DFT results

rev-vdW-DF2 predicts that hexagonal magnesium diboride has a formation energy from the elements of -0.15 eV atom⁻¹. In experiments on it, the formation enthalpy is -51.5 kJ/mol, or -0.178 eV/atom (calorimetry).

r2SCANh predicts that orthorhombic GdNi [No. 63] has a formation energy from the elements of -0.29 eV atom⁻¹. In the lab, it shows a formation enthalpy of -60 kJ/mol (298 K, high temperature calorimetry).

vdW-DF2 gives cubic BaB$_{6}$ (barium hexaboride) [No. 221] a formation energy from the elements of -0.47 eV atom⁻¹. Measurements on it find a formation enthalpy of -79.6 kcal/mol (298 K).

BEEF-vdW gives rock-salt LaSe [Fm-3m] a formation energy from the elements of -1.98 eV atom⁻¹. Measurements on it find a formation enthalpy of -398.5 kJ/mol (298 K).